Calculated properties

orthorhombic platinum tetrafluoride [Fdd2, No. 43]; DFT-HSE06; computed direct band gap 3.407 eV
rhombohedral As1 In1 Se1 Zn1 [R3m, No. 160]; r2SCAN-L; conduction-band effective mass 0.05 m_e
trigonal Al6 As1 N5 [P31m, No. 157]; AFQMC; atomization energy per atom 5.357 eV/atom
ZrNbSb [I4/mmm], +1% biaxial strain in the (100) plane; DFT-PBEsol; cell volume per atom 20.7 Å³ per atom
trigonal Mg6 O5 Se1 [P31m, No. 157]; DFT-PBEsol; average lattice thermal conductivity at 300 K 12.73 W/mK; in-plane (⊥ c) lattice thermal conductivity at 300 K 11.65 W/mK; lattice thermal conductivity in the c direction at 300 K 14.89 W/mK; direction-averaged lattice contribution to the thermal conductivity at 300 K with every element isotopically pure 13.28 W/mK
BaAl2O4 [Ama2], -1% biaxial strain in the (001) plane; rigid-ion Morse (force field); cell volume per atom 14.4 Å³ per atom [experimental value: unstrained BaAl2O4 (P6322): volume 14.88 Å³/atom (diffraction)]
tetragonal Ni3 V2 [I4/mmm, No. 139]; PET-OMat-S (machine-learned potential); elastic modulus C44 121.8 GPa; ν_VRH 0.320; longitudinal wave speed cL in a polycrystal 6.140 km/s; polycrystalline shear wave velocity 3.158 km/s; θD from elastic constants 464.9 K
Ba4YLu3O10 [C2]; DFT-r2SCAN; Γ-point frequency of the computational cell's topmost phonon branch 652.1 cm-1; ΔH_mix relative to Ba2Lu2O5 (Ima2) and Ba2Y2O5 (Ima2) -2.396 meV per atom
monoclinic Mn5 S4 Se1 [Cm, No. 8]; DFT-PBEsol (remark: not the ground state); minimum optical phonon frequency ω_min at the Γ point (imaginary modes negative) 54.44 cm-1
BaCaIn2Al2Te8 [P422]; DFT-r2SCAN (remark: without LO-TO splitting); highest-frequency Γ mode without LO–TO splitting 323 cm-1
orthorhombic As2 B5 P1 Sb2 [Imm2, No. 44]; DFT-PBEsol; minimum optical phonon frequency ω_min at the Γ point (imaginary modes negative) 106.3 cm-1
tetragonal La1 Mg1 Pd1 Si2 [I-4m2, No. 119]; DFT-r2SCAN; bulk resistivity × MFP, c direction 23.59 10⁻¹⁶ Ω m²